Computed values

NbNi3 (Pmmn), +1.2% biaxial strain in the (010) plane
functional: AM05
density of states within about 0.2 eV of the Fermi energy: 0.658 states/eV per atom

indium antimonide-I, biaxial ε∥ = +2%, (001) plane
functional: PET-OMat-S (machine-learned potential)
elastic strain energy: 3.394 meV atom⁻¹
mean biaxial stress (tension positive): 0.800 GPa

NiAgIn (P3m1, no. 156), [1-100] axis strained uniaxially by +1%
functional: PBEsol
average volume per atom: 15.7 Å³/atom

TiSiN2O (Cc, no. 9), biaxial ε∥ = -1.2%, (001) plane
functional: PBEsol
unit-cell edge length a: 9.428 Å
length of lattice vector b: 5.737 Å
cell length c: 5.132 Å
density ρ: 2.871 g cm⁻³
mean distance to the closest neighbouring atom: 1.704 Å
shortest Si nearest-neighbour distance: 1.632 Å

orthorhombic NiGe (Pnma), -2% biaxial strain in the (010) plane
functional: PBE
density of states within about 0.2 eV of the Fermi energy: 0.302 states/eV per atom
mean biaxial stress (tension positive): -2.909 GPa

open-framework silicon (Si24)
functional: LDA
bulk elastic modulus: 82 GPa
experimental value: bulk modulus = 91 GPa (powder, synchrotron X-ray diffraction in a diamond anvil cell)

Sr2RuTaO6 (P4/mmm)
functional: PBEsol
average volume per atom: 12.5 Å³/atom

Mn5Zn5B2 (C2, no. 5)
functional: PBE
average volume per atom: 12.5 Å³/atom